DFT results

pyrite-type nickel difluoride, magnetic configuration: parallel / WC / cell volume per atom: 10 Å3/atom; vs measured: NiF2 (P42/mnm): volume = 11.11 Å³/atom (diffraction)